crystal; space group; functional; result; lab value
cubic CuMgRh₂; Fm3̄m; PBE; "density 8.66 g/cm³; energy above competing phases 119 meV/atom; cohesive energy 4.24 eV/atom; states at Fermi level 1.47 per eV per atom"; -
I6BrCl; P1; HSE06; computed least direct gap 1.97 eV; -
cubic F₂Hg; -; r2SCAN; "shear modulus 19 GPa; Young's modulus 53 GPa"; -
monoclinic Co₇Li₄O₁₄; C2/m; r2SCAN+U; volume 9.1 Å³/atom; -
GaPH3Cl3; P63mc; r2SCAN+D4; lattice energy 85.0 kJ/mol; -
LaRhIn2; Cmcm; PBEsol; "density 8.71 g/cm³; states at Fermi level 0.44 per eV per atom"; -
CrB-type CaSi; -; r2SCAN+rVV10; net magnetic moment 0.00 μB/atom; -
tetragonal AuLi₃S₂; P4₂/mcm; r2SCAN; net magnetic moment 0.00 μB/atom; -
Li4SrN2; I41/amd; r2SCAN; "energy given off on taking up O2 10.01 eV per molecule; mass that the first step takes up as O2 22.3 %"; -
hexagonal NaP₃Rh₆Si; P6̄m2; r2SCAN; volume 13.9 Å³/atom; -
Bi2NBr2F; P-4m2; r2SCAN+rVV10; net magnetic moment 0.00 μB/atom; -
cubic ClH₄N; P4̄3m; r2SCAN; volume 9.4 Å³/atom; -
orthorhombic F₃PbRb; Pnma; r2SCAN; volume 20.8 Å³/atom; -
tetragonal F₆NiPtRb₂; I4/mmm; r2SCAN+U; density 5.50 g/cm³; -
NaTl2AlF6; Fm-3m; G0W0 with spin-orbit coupling; computed band gap 7.24 eV; -
tetragonal CaCl₄Pd; P4̄2₁m; HSE06; computed least direct gap 1.87 eV; -
tetragonal Ag₂Si₂Y; I4/mmm; r2SCAN; "shear modulus 59 GPa; Young's modulus 149 GPa"; -
cubic CsHgSbSr; F4̄3m; r2SCAN+rVV10; "density 6.14 g/cm³; energy above competing phases 134 meV/atom; cohesive energy 2.22 eV/atom"; -
hexagonal PaRb₂Se₆Ta; P6₃mc; PBEsol; net magnetic moment 0.00 μB/atom; -
LuFeSi; Pnma; PBEsol; volume 15.2 Å³/atom; -
rhombohedral B₂Hg₃O₆; R3̄c; r2SCAN+rVV10; net magnetic moment 0.00 μB/atom; -
rhombohedral CoLaO₃; -; r2SCAN+U; formation energy -2.54 eV/atom; formation enthalpy -1232 kJ/mol (powder, 298.15 K, acid solution calorimetry)
CdMn4Se5; I-4; HSE06; computed least direct gap 2.91 eV; -
monoclinic GaMgO₅P; C2/m; r2SCAN; bulk modulus 92 GPa; -
hexagonal AlBeRh; P6̄2m; r2SCAN; "density 6.23 g/cm³; cohesive energy 4.83 eV/atom; states at Fermi level 0.302 per eV per atom"; -
hexagonal AsCa₃Li₃P₂; P6̄2m; r2SCAN; net magnetic moment 0.00 μB/atom; -
orthorhombic AsLaNNi₂; Cmcm; r2SCAN; formation energy -0.83 eV/atom; -
tetragonal Cu₂S₄TiTl₂; P4₂/mcm; r2SCAN+rVV10; formation energy -0.83 eV/atom; -
orthorhombic AsCaLi; Pnma; r2SCAN+rVV10; "density 3.34 g/cm³; energy above competing phases -85 meV/atom; cohesive energy 3.54 eV/atom"; -
tetragonal Pt₅Si₄Ta₄; I4/m; PBE; volume 15.5 Å³/atom; -
hexagonal As₂O₆Sr; P6₃/mcm; HSE06; computed band gap 5.57 eV; -
Tm2YScO6; P-1; PBE; formation energy -3.61 eV/atom; -